DFT results

[r²SCAN+rVV10] HfZrS₂Se₂ (P3m1, No. 156), antimony-for-selenium substitution (SbSe) (next to 3 Hf), 1 of 8 replaced: calculated E_gap (HOMO-LUMO) = 0.000 eV
[PBE] (100) Cd₄HgS₅ surface (I-4m2, No. 119), 8.4 Å thin film: surface energy σ = 0.30 J/m2
[PBE] ScIn₃N₄ (Pm-3m, No. 221): mean atomic volume = 12.7 Å^3/atom
[LDA] rutile VO₂ (P4₂/mnm, No. 136): cell length a = 4.534 Å, c = 2.722 Å, density = 4.921 g/cm^3, mean NN distance = 1.884 Å, min. internuclear distance = 1.884 Å; vs observed: a = 4.53, c = 2.869 Å (rutile, high-temperature tetragonal phase), density = 4.65 g/cm³ (C4 (rutile type))
[PET-OMat-S+D3(BJ) (machine-learned potential)] (010) GeSi₂N₄ surface (P2₁/m, No. 11), 6.0 Å thin film: surface energy σ = 2.68 J/m2
[PBE] (11-20) Al₂PAs surface (R3m, No. 160), 4.0 Å thin film: ionization potential = 5.84 eV
[PBEsol] Pb₄MoWO₁₀ (Cm, No. 8): conduction-band effective mass = 1.21 mₑ
[HSE06@PBE] hexagonal GaS, two-dimensional crystal, 2-layer slab: ionization potential = 6.46 eV; vs observed: GaS (P63/mmc): ionisation energy = 6.5 eV (ultraviolet photoemission in ultrahigh vacuum)
[PBE+D3(BJ)] HfSeTe (P3m1, No. 156), two-dimensional crystal, 1 layer thick: cleavage energy = 0.46 J/m2
[PBEsol] 3R-CuInO₂, tin-for-indium substitution (SnIn), 1 of 7 replaced: cell length a = 3.316 Å, c = 17.34 Å, mean dopant–neighbour distance over the 6 closest atoms = 2.118 Å, change in cell volume per atom = 0.944 %
[PBEsol] Nb₂W₃C₂N₃ (P3m1, No. 156): density of states within about 0.4 eV of the Fermi energy = 0.287 states/eV per atom
[r²SCAN+D3(BJ)] Hf₃ZrSe₈ (C2/m, No. 12), two-dimensional crystal, 2-layer slab: mean NN distance = 2.666 Å, distance between the outermost atomic planes = 9.331 Å, mean layer spacing = 6.215 Å
[r2SCAN] PtCu2 (P21/m), (100) surface, 8.9 Å film: density of states within about 0.2 eV of the Fermi energy = 0.394 states/eV per atom
[SevenNet-l3i5 (machine-learned potential)] SrPbHfTiO6 (Pmmm): mean atomic volume = 13.3 Å^3/atom
[PBE+D3(BJ)] TaMoS₃Te (P3m1, No. 156), indium-for-tantalum substitution (InTa), 1 of 4 replaced: density of states within about 0.4 eV of the Fermi energy = 0.263 states/eV per atom
[PET-OMAD-S (machine-learned potential)] (11-20) In₃GaN₄ surface (R3m, No. 160), 8.6 Å thin film: surface energy σ = 1.38 J/m2